Ca2Au2GaSn3 in Cm, No. 8, P = 0.5 GPa
functional: DFT (PBEsol)
atomic volume: 23 Å3/atom

monoclinic barium bismuth oxide in C2/m, No. 12, uniaxial [001] strain of -1.5%
functional: WC
atomic volume: 17 Å3/atom
measured: unstrained BaBiO3 (C2/m): volume 16.35 Å³/atom (diffraction)

Au3InSb2 in Cmcm, No. 63, uniaxial [100] strain of -1%
functional: DFT (PBEsol)
atomic volume: 23 Å3/atom

Lu3SnC in Pm-3m, No. 221
functional: OFR2
atomic volume: 21 Å3/atom

Cu3AsS4 in Pmn21, No. 31
functional: PET-OMAD-S (machine-learned potential)
atomic volume: 18 Å3/atom
measured: volume 18.46 Å³/atom (diffraction)

Ca2Cu3PdGe2P2 in C2, No. 5
functional: SevenNet-0 (machine-learned potential)
atomic volume: 17 Å3/atom

CaZn2O3 in P3m1, No. 156, P = 12 GPa
functional: rigid-ion Morse (force field)
atomic volume: 13 Å3/atom

TiMo2S8 in P-3m1, No. 164, P = 2 GPa
functional: GFN1-xTB (tight binding)
atomic volume: 21 Å3/atom

MgHgZn3Se5 in Imm2, No. 44
functional: WC
atomic volume: 24 Å3/atom

cinnabar (mercury(II) sulfide) in P3221, No. 154
functional: HSE06+D3(BJ)
atomic volume: 23 Å3/atom
measured: volume 23.55 Å³/atom (diffraction)

VNb2Pt2S10 in P-3m1
functional: rev-vdW-DF2
atomic volume: 19 Å3/atom

C6Cl8O4 in P-1, No. 2, P = 3 GPa
functional: r2SCAN+D4
atomic volume: 16 Å3/atom